crystal	space group	system	measured	functional	result
CdIn4As4S	R3m	-	-	hybrid DFT (HSE06)	calculated lowest direct band-gap energy E_dir 0.480 eV
ordered ZnS0.5Se0.5	P3m1	+2.25% uniaxial strain along [0001], other dimensions held	-	PBE0	calculated lowest direct band-gap energy E_dir 3.145 eV
InN (indium mononitride)	-	-2.4% uniaxial strain along [11-20], other dimensions held	unstrained InN (P63mc): band gap 0.7 eV (photoluminescence)	PBE0	calculated lowest direct band-gap energy E_dir 1.391 eV; strain energy Es 7.111 meV per atom; uniaxial tensile stress (negative in compression) -5.888 GPa
AgInTe2	I-42d	+1.5% uniaxial strain along [110]	unstrained AgInTe2 (I-42d): smallest direct gap 1.12 eV (300 K, absorption)	DD-RSH-CAM	calculated lowest direct band-gap energy E_dir 1.067 eV
high-pressure clinoenstatite (magnesium metasilicate)	-	-1.5% biaxial strain in the (001) plane	unstrained MgSiO3 (enstatite, Pbca): band gap 8.8 eV (300 K, normal-incidence specular reflectance)	SCAN0	calculated lowest direct band-gap energy E_dir 8.023 eV
Cs2AlF5 (dicesium pentafluoroaluminate)	P4/mmm	-	-	sX-LDA	calculated lowest direct band-gap energy E_dir 8.305 eV; harmonic average of the effective mass of holes over crystal directions 2.517 m_e
CdCu2SiO4	C2/m	on the lattice of Cu2ZnSiO4	-	DFT (PBEsol)	calculated lowest direct band-gap energy E_dir 1.505 eV
ordered Sn0.5Ge0.25Si0.25	R3m	-	-	hybrid DFT (HSE06)	calculated lowest direct band-gap energy E_dir 0.501 eV
Li4NCl	R-3m	+1% biaxial strain in the (0001) plane, other dimensions held	-	DFT-LDA	calculated lowest direct band-gap energy E_dir 1.966 eV
Ag3LiI4	I-42m	+3% biaxial strain in the (001) plane, other dimensions held	-	r2SCAN+D3(BJ)	calculated lowest direct band-gap energy E_dir 2.362 eV
BaO (baria)	P42/mnm	-	BaO (NaCl type, Fm-3m): smallest direct gap 3.98 eV (single crystal, 2 K, direct gap at X point)	evGW0@r2SCAN	calculated lowest direct band-gap energy E_dir 3.122 eV
InNaSeTe	I212121	-	-	hybrid DFT (HSE06)	calculated lowest direct band-gap energy E_dir 2.249 eV
chalcopyrite magnesium silicon arsenide	-	at 1 GPa	MgSiAs2 (I-42d) at ambient pressure: band gap 1.83 eV	TASK	calculated lowest direct band-gap energy E_dir 2.083 eV
BaFrF3	R3c	-	-	PBE0+SOC	calculated lowest direct band-gap energy E_dir 7.809 eV
Al2Se5	I4/m	+0.5% biaxial strain in the (001) plane	-	HISS	calculated lowest direct band-gap energy E_dir 2.814 eV
ZnReO3	R-3	on the lattice of ZnMnO3	-	r2SCAN+rVV10	calculated lowest direct band-gap energy E_dir 0.215 eV
MgPb2S2Se	I4/mmm	-	-	hybrid DFT (HSE06)	calculated lowest direct band-gap energy E_dir 1.817 eV
Ba2TiPbO6	Fm-3m	-	-	DFT (r2SCAN)	calculated lowest direct band-gap energy E_dir 2.000 eV
AlB2N2P	I-4m2	at 20 GPa	-	vdW-DF3-opt1	calculated lowest direct band-gap energy E_dir 1.078 eV
Ba2Y2AgAuSe2Te4	Amm2	-	-	r2SCAN+D3(BJ)-ATM	calculated lowest direct band-gap energy E_dir 1.495 eV
Sc2InGaN4	P2/m	+2.4% biaxial strain in the (001) plane	-	DFT (r2SCAN)	calculated lowest direct band-gap energy E_dir 2.230 eV
GaPO4	I-4	-	GaPO4 (P3121): band gap 7.1 eV	hybrid DFT (HSE06)	calculated lowest direct band-gap energy E_dir 7.040 eV
ordered Mg0.75Cd0.25S0.25Se0.25Te0.5	Cm	at 1 GPa	-	DFT (PBEsol)	calculated lowest direct band-gap energy E_dir 1.540 eV
GaAlB3N5	R3m	at 10 GPa	-	TASK	calculated lowest direct band-gap energy E_dir 4.595 eV